{"formula": "Al6As5Sb", "sg": "P-4m2", "xc": "r2SCAN", "remark": "doubtful", "c-axis phonon thermal conductivity κph at T = 300 K [W m-1 K-1]": 31.24}
{"formula": "CaBiSe3", "sg": "C2/m", "xc": "HSE06", "lowest optical phonon frequency at Γ (imaginary shown as negative) [cm-1]": -30.55}
{"formula": "NbCu", "sg": "Cmcm", "xc": "PBEsol", "longitudinal sound speed in the polycrystalline material [km s⁻¹]": 5.208, "polycrystalline shear wave velocity [km s⁻¹]": 2.287, "Debye temperature from elastic constants [K]": 315.1}
{"formula": "Mo₂Al₃", "sg": "Fdd2", "xc": "r2SCAN", "intrinsic resistivity at 300 K [μΩ cm]": 78}
{"formula": "CaBe₂PAs", "sg": "I4mm", "xc": "rSCAN", "calculated E_gap [eV]": 1.0}
{"formula": "dolomite CaMgC₂O₆", "xc": "HSE06", "volume per atom [Å^3/atom]": 11, "experiment": "volume = 10.67 Å³/atom (297 K, diffraction)"}
{"formula": "Ca₂LiO₂Br", "sg": "R-3m", "xc": "SevenNet-0 (machine-learned potential)", "lowest optical phonon frequency at Γ (imaginary shown as negative) [cm-1]": 65.86}
{"formula": "Ba₃P₂O₈", "sg": "R-3m", "case": "strained +2.25% in shear between [1-100] and [11-20]", "xc": "AM05", "strain energy Es [meV/atom]": 0.826, "shear stress τ [GPa]": 0.812}